First-principles data

Within PBEsol, a neutral Pd vacancy (4-fold site) in La2Pd3AgP4 (P-4m2) (40-atom cell) is found to have a N(E) within ~0.4 eV of EF of 0.330 states/eV per atom.
A neutral Pd vacancy in PdNi3GeSi3 (Pm) (32-atom cell) was studied in HSE06, where its N(E) within ~0.4 eV of EF equals 0.226 states/eV per atom.
A neutral O vacancy (next to 2 V) in Sr3HfV2O9 (P-3m1) (30-atom cell) was studied in PBEsol, where its N(E) within ~0.4 eV of EF equals 0.297 states/eV per atom, its spin polarisation near the Fermi level equals 65.95 %, its net spin magnetic moment per cell equals 5.923 μB and its maximum spin magnetic moment on a single atom equals 1.129 μB.
Se substituting for S in Ag2CuSbS4 (I-42m) (1 in 16) was studied in LDA (remark: doubtful: the average over energy may be far from the value at the Fermi level itself, and can even change the other way), where its N(E) within ~0.4 eV of EF equals 0.250 states/eV per atom.
orthorhombic MnCuBaSe3 (Cmcm) was studied in HSE06, where its N(E) within ~0.4 eV of EF equals 0.335 states/eV per atom, its spin polarisation near the Fermi level equals 81.99 % and its maximum spin magnetic moment on a single atom equals 4.413 μB.
Within LDA, P substituting for S in TiSn3S4Te4 (C2/m) (1 in 12) is found to have a N(E) within ~0.4 eV of EF of 0.417 states/eV per atom.
A neutral Ni antisite on the Ir site (Ni_Ir) in rhombohedral NiIr3B3 (R-3) (28-atom cell) was studied in PBEsol, where its N(E) within ~0.4 eV of EF equals 0.372 states/eV per atom.
Within SCAN, Hg substituting for Zn (next to 8 Pt and 4 Zn) in Pt5Zn3 (Cmmm) (16.7% Hg) is found to have a N(E) within ~0.4 eV of EF of 0.503 states/eV per atom.
Within HSE06, Hf3Ta3NbC7 (P1) is found to have a N(E) within ~0.4 eV of EF of 0.221 states/eV per atom.
Within r2SCAN+D3(BJ), Ta2W4PS9Se2 (P1) (far pair) is found to have a N(E) within ~0.4 eV of EF of 0.419 states/eV per atom and a pair binding energy (negative = bound) of -0.007 eV.
Within r2SCAN, W replacing Ta (W_Ta) in rhombohedral NiFe3Ta2 (R-3m) (1 in 8) is found to have a N(E) within ~0.4 eV of EF of 0.897 states/eV per atom, a spin polarisation near the Fermi level of -4.64 %, a net spin magnetic moment per cell of 14.52 μB and a maximum spin magnetic moment on a single atom of 1.772 μB.
Within OFR2, Sn replacing Si (Sn_Si) in trigonal Ti8Si2C3N3 (P-3m1) (25% Sn) is found to have a N(E) within ~0.4 eV of EF of 0.340 states/eV per atom.
Within vdW-DF-cx, Co2B (I4/mcm) is found to have a N(E) within ~0.4 eV of EF of 1.086 states/eV per atom, a spin polarisation near the Fermi level of -47.93 % and a maximum spin magnetic moment on a single atom of 0.922 μB. When it is measured, the ordered moment is 0.8 μB (tetragonal CuAl2-type, for Co).
Within r2SCAN, a neutral Al-on-Ta antisite (site 3 of 3) in Ta3CrAl2C2 (P3m1) (32-atom cell) is found to have a N(E) within ~0.4 eV of EF of 0.407 states/eV per atom.
Cu replacing Rh (Cu_Rh) (site 3 of 3) in trigonal Pt2Rh3Ru5 (P3m1) (8.33% Cu) was studied in HSE06, where its N(E) within ~0.4 eV of EF equals 0.864 states/eV per atom.
Within PBEsol, La4Ir3Ga (Pmm2) is found to have a N(E) within ~0.4 eV of EF of 0.609 states/eV per atom.
monoclinic Sn3TiSAsSe6 (Cm) (far pair) was studied in HISS, where its N(E) within ~0.4 eV of EF equals 0.178 states/eV per atom.
Within HISS, orthorhombic Ga2NiY (Cmcm) is found to have a N(E) within ~0.4 eV of EF of 0.310 states/eV per atom, a Voigt–Reuss–Hill shear modulus of 54.62 GPa, a Young's modulus E in the Hill approximation of 139.1 GPa, a Poisson's ratio (Hill) of 0.273, a longitudinal acoustic velocity (polycrystalline average) of 4.995 km/s and a transverse wave speed cT in a polycrystalline solid of 2.791 km/s.
Within r2SCAN, a neutral B interstitial in ScSe (P63/mmc) (36-atom cell) is found to have a N(E) within ~0.4 eV of EF of 0.620 states/eV per atom.
triclinic In2AuAgTe8 (P-1) was studied in HSE06, where its N(E) within ~0.4 eV of EF equals 0.219 states/eV per atom.
Hf replacing Ta (Hf_Ta) in hexagonal Cu2Ta (P6/mmm) (1 in 12) was studied in HSE06, where its N(E) within ~0.4 eV of EF equals 0.220 states/eV per atom.
Au replacing Zn (Au_Zn) (next to 4 Sc, 3 Zn and 4 Zr) in rhombohedral Zn2Zr3Sc2 (R3m) (1 in 8) was studied in HSE06 (remark: doubtful: the average over energy may be far from the value at the Fermi level itself, and can even change the other way), where its N(E) within ~0.4 eV of EF equals 0.467 states/eV per atom.
Within PBEsol, Pb replacing In (Pb_In) (12-fold site) in tetragonal In5FeLa (P4/mmm) (1 in 20) (remark: not the ground state) is found to have a N(E) within ~0.4 eV of EF of 0.712 states/eV per atom, a spin polarisation near the Fermi level of -35.26 %, a net spin magnetic moment per cell of 3.867 μB and a maximum spin magnetic moment on a single atom of 1.311 μB.
Within PBEsol, tetragonal Pt8Mn (I4/mmm) is found to have a N(E) within ~0.4 eV of EF of 1.158 states/eV per atom, a spin polarisation near the Fermi level of 23.69 % and a maximum spin magnetic moment on a single atom of 3.617 μB.
Ti replacing As (Ti_As) in cubic Ag3AsO4 (trisilver arsenate) (P-43n) (1 in 4) was studied in r2SCAN, where its N(E) within ~0.4 eV of EF equals 0.394 states/eV per atom.
Within PBEsol, a neutral missing Al atom (V_Al) (next to 6 Al, 2 Rh and 4 W) in tetragonal Al5RhW2 (P4/mmm) (32-atom cell) is found to have a N(E) within ~0.4 eV of EF of 0.648 states/eV per atom.
rhombohedral Mn3Ge (R-3m) was studied in PBEsol, where its N(E) within ~0.4 eV of EF equals 1.186 states/eV per atom, its spin polarisation near the Fermi level equals 49.68 %, its Voigt–Reuss–Hill shear modulus equals 69.78 GPa, its Young's modulus E in the Hill approximation equals 189.0 GPa, its elastic stiffness c11 equals 246.2 GPa and its elastic stiffness c12 equals 200.4 GPa.
A15 V3Ge (Pm-3n) was studied in r2SCAN+SOC, where its N(E) within ~0.4 eV of EF equals 1.198 states/eV per atom.
Within HSE03, orthorhombic Sn7BeMn4 (Immm) (middle pair) is found to have a N(E) within ~0.4 eV of EF of 0.447 states/eV per atom, a spin polarisation near the Fermi level of -33.87 %, a net spin magnetic moment per cell of 26.31 μB and a maximum spin magnetic moment on a single atom of 3.663 μB.
HfZrAsP (P63mc) was studied in rev-vdW-DF2, where its N(E) within ~0.4 eV of EF equals 0.278 states/eV per atom.
Neutral C at an interstitial site (C_i) in tetragonal Ga2In6Sr (P4/mmm) (36-atom cell) was studied in r2SCAN+D3(BJ), where its N(E) within ~0.4 eV of EF equals 0.394 states/eV per atom.
Mo replacing Pd (Mo_Pd) (site 1 of 2) in rhombohedral Pd4PtSe8 (R-3m) (6.25% Mo) was studied in r2SCAN, where its N(E) within ~0.4 eV of EF equals 0.411 states/eV per atom.